Simulation summary

With MACE-MPA-0 (machine-learned potential), we obtain for tetragonal CoRuAl2 in P4/mmm, tetragonal (-3% uniaxial deformation along [001]) a volume per atom of 12.5 Å³/atom.

Calculations on Ga2PAs in Cmm2 with DFT (PBEsol) yield a volume per atom of 21.3 Å³/atom.

Calculations on monoclinic Sn5Ge3O8 in Cm, monoclinic with rVV10 yield a volume per atom of 17.4 Å³/atom.

With WC, we obtain for trigonal WMoN2 in P-3m1, trigonal a volume per atom of 10.0 Å³/atom.

Experiment gives CuTaS3 (Pnma) a volume of 19.80 Å³/atom (diffraction). Calculations on orthorhombic CuTaS3 in Amm2, orthorhombic with DFT-LDA yield a volume per atom of 16.8 Å³/atom.

When BaMnO3 (P63/mmc) is measured, the volume is 13.54 Å³/atom (diffraction). Calculations on 2H-barium manganite in P6_3/mmc, hexagonal with DFT (PBEsol) (remark: not the ground state) yield a volume per atom of 13.5 Å³/atom.

Calculations on trigonal SnGePb4 in P3m1, trigonal (at 0.5 GPa) with MACE-MPA-0 (machine-learned potential) yield a volume per atom of 37.1 Å³/atom.

Experiment gives unstrained Ta5Si3 (I4/mcm) a volume of 15.44 Å³/atom (diffraction). Calculations on α-pentatantalum trisilicide in I4/mcm, tetragonal (-3% isotropic strain within the (110) plane) with DFT (PBE) yield a volume per atom of 15.4 Å³/atom.

With PET-OMat-S+D3(BJ) (machine-learned potential), we obtain for trigonal Mo4S5Se3 in P3m1, trigonal (+2.4% isotropic strain within the (0001) plane) a volume per atom of 18.9 Å³/atom.

Calculations on tetragonal La2FeAlO6 in I4/m, tetragonal (+3% isotropic strain within the (110) plane) with MACE-MPA-0 (machine-learned potential) yield a volume per atom of 12.2 Å³/atom.

Experimentally, KAsF6 (R-3) has a volume of 14.17 Å³/atom (291 K, diffraction). With r2SCAN meta-GGA, we obtain for rhombohedral KAsF6 in R-3 a volume per atom of 13.6 Å³/atom.

With SevenNet-0 (machine-learned potential), we obtain for trigonal In6PAs3Sb2 in P3m1, trigonal (+1.2% isotropic strain within the (0001) plane) a volume per atom of 25.3 Å³/atom.

With vdW-DF, we obtain for Hg2SSe in P3m1 a volume per atom of 30.6 Å³/atom.

Calculations on rhombohedral Ga3Al2Sb5 in R3m, rhombohedral (-1.5% uniaxial deformation along [1-100]) with MACE-MPA-0 (machine-learned potential) yield a volume per atom of 29.6 Å³/atom.

When unstrained BN (F-43m) is measured, the volume is 5.91 Å³/atom (diffraction). Calculations on w-boron nitride in P6_3mc, hexagonal (+2% isotropic strain within the (10-10) plane) with PET-OMat-S (machine-learned potential) yield a volume per atom of 6.2 Å³/atom.

With PBE+D3(BJ), we obtain for trigonal TaNb3S8 in P3m1, trigonal a volume per atom of 18.3 Å³/atom.

Calculations on monoclinic Co4NiIrCu2 in P2/m, monoclinic with DFT-LDA yield a volume per atom of 10.9 Å³/atom.

With optB88-vdW, we obtain for cubic YScIr4 in F-43m, cubic a volume per atom of 17.5 Å³/atom.

With r2SCAN meta-GGA, we obtain for HfZr5N6 in C2/m (-0.75% biaxial strain in the (010) plane) a volume per atom of 11.9 Å³/atom.

With DFT (PBE), we obtain for hexagonal SnGe3 in P6_3mc, hexagonal a volume per atom of 26.9 Å³/atom.

Calculations on rhombohedral SiGe in R-3m, rhombohedral (+3% uniaxial deformation along [11-20]) with PET-MAD-S 1.6 (machine-learned potential) yield a volume per atom of 21.7 Å³/atom.

In the lab, LiBiF6 (R-3) shows a volume of 13.55 Å³/atom (diffraction). Calculations on rhombohedral lithium hexafluorobismuthate in R-3, rhombohedral with DFT (PBEsol) yield a volume per atom of 13.6 Å³/atom.

Calculations on Pb3HfNb2O9 in Cmmm with MACE-MPA-0 (machine-learned potential) yield a volume per atom of 14.1 Å³/atom.

Calculations on Cu2FeSnSe4 in I-42m with SevenNet-l3i5 (machine-learned potential) yield a volume per atom of 23.5 Å³/atom.